DFT results

Ta6Te [C2/c] was studied in PBEsol, where its lowest q = 0 optical phonon frequency ν$_{opt}$ (minus sign if imaginary) equals 41.84 cm⁻¹.
USbTe [#129] was studied in PBEsol, where its volume equals 27 Å^3/atom. As measured, it has a volume of 28.15 Å³/atom (diffraction).
PbSn$_{2}$ZnTe$_{4}$ [#99] (at 8 GPa) was studied in r²SCAN, where its relative volume change equals -13.46 %.
Ru$_{2}$Cu$_{4}$Al$_{5}$In$_{3}$ [#5] was studied in PBEsol, where its density equals 6.957 g/cm³, its average nearest-neighbor distance equals 2.547 Å, its lattice constant a equals 6.008 Å, its b lattice parameter equals 12.42 Å, its c equals 5.986 Å and its conventional unit cell angle β equals 90.80 °.
AgIn$_{5}$ [#140] (at 3 GPa) was studied in HSE06, where its computed band gap equals 0.0 eV.
Within PBEsol, BaSrHfS4 [Cmcm] is found to have an ω$_{max}$(Γ) of the simulation cell of 478.4 cm⁻¹ and a ΔE vs. I4mm order of 0.628 meV atom⁻¹.
Within r²SCAN, InAlB2P4 [P3m1] (-4.5% biaxial strain in the (0001) plane, other dimensions held) is found to have a DOS near E$_{F}$ (about ±0.2 eV) of 0.189 states/eV per atom, an energy relative to the unstrained structure of 51.75 meV atom⁻¹ and an average in-plane stress (tensile positive) of -11.54 GPa.
tetragonal LaCrO4 (lanthanum chromate(V)) [I4_1/a] (AFM, alternating (001) planes) was studied in r²SCAN, where its volume equals 13 Å^3/atom.
Cs$_{2}$TlCl$_{5}$ [#107] (+1.5% uniaxial strain along [110]) was studied in HSE06, where its computed band gap equals 3.6 eV.
Within PBEsol, Gd2Co2B3C [P1] (at 6 GPa) is found to have a lattice constant a of 3.700 Å, a b lattice parameter of 3.761 Å, a c of 7.263 Å, a density of 7.939 g/cm³, an average nearest-neighbor distance of 1.911 Å and a shortest Gd–neighbor distance in the first coordination shell of 2.615 Å.
Within PET-OMat-S (machine-learned potential), TiFeCoIn [#216] is found to have a formation energy of -0.2 eV atom⁻¹.
Within r²SCAN, Ge4SiC5 [Cm] (+1% uniaxial strain along [010]) is found to have a volume of 12 Å^3/atom.
CuInSn$_{2}$O$_{6}$ [#146] (-3% uniaxial strain along [0001]) was studied in r²SCAN, where its average Poisson strain equals 0.648 %.
Nb$_{2}$Pt$_{2}$Se$_{5}$Te$_{3}$ [#156] was studied in r2SCAN+rVV10, where its B$_{0}$ equals 39 GPa.
Within PBEsol, InScAl$_{2}$N$_{4}$ [#119] (on the lattice of YScAl2N4) is found to have a reciprocal of the direction-averaged inverse hole effective mass of 0.383 m_e.
Within PBEsol, ScYAsSb [#160] is found to have a volume of 24 Å^3/atom.
Within mTASK, rhombohedral BiFeO$_{3}$ [#161] (-1% biaxial strain in the (11-20) plane) is found to have a total magnetic moment per atom of 0.0 μB per atom. Experiment gives BiFeO3 (perovskite) a saturation moment per atom of 0.01 μB (in a saturating field, 5 K, weak ferromagnetism of canted antiferromagnet, epitaxial film, SQUID magnetometry).
Within PBEsol+DMFT, Ti4O5 [I4/m] (-2% biaxial strain in the (001) plane) is found to have a largest paramagnetic-state d-shell local moment at long times of 0.165 Bohr magnetons, a maximum short-time (τ = 0) d-shell moment of 1.434 Bohr magnetons and a quasiparticle mass enhancement factor m*/m$_{b}$ of 1.345.
Within PET-OMat-S (machine-learned potential), Ga5PAs4 [Imm2] (+3% biaxial strain in the (001) plane) is found to have a volume of 24 Å^3/atom.
Within CHGNet 0.3.0 (machine-learned potential), La$_{3}$B$_{2}$C$_{2}$N$_{2}$ [#12] (+1% biaxial strain in the (100) plane) is found to have an energy relative to the unstrained structure of 0.980 meV atom⁻¹ and an average in-plane stress (tensile positive) of 0.970 GPa.
LiSeAsS [Cm] was studied in PET-OMat-S (machine-learned potential), where its volume equals 21 Å^3/atom.
Within SCAN+rVV10, Ca$_{2}$Nb$_{2}$SnGe [#63] is found to have a DOS near E$_{F}$ (about ±0.4 eV) of 0.600 states/eV per atom.
MoCoGaC [#164] was studied in PBEsol, where its lowest q = 0 optical phonon frequency ν$_{opt}$ (minus sign if imaginary) equals 73.93 cm⁻¹.
TaTi$_{2}$S$_{2}$Se$_{4}$ [#8] was studied in r2SCAN+D3(BJ), where its formation energy equals -1.3 eV atom⁻¹.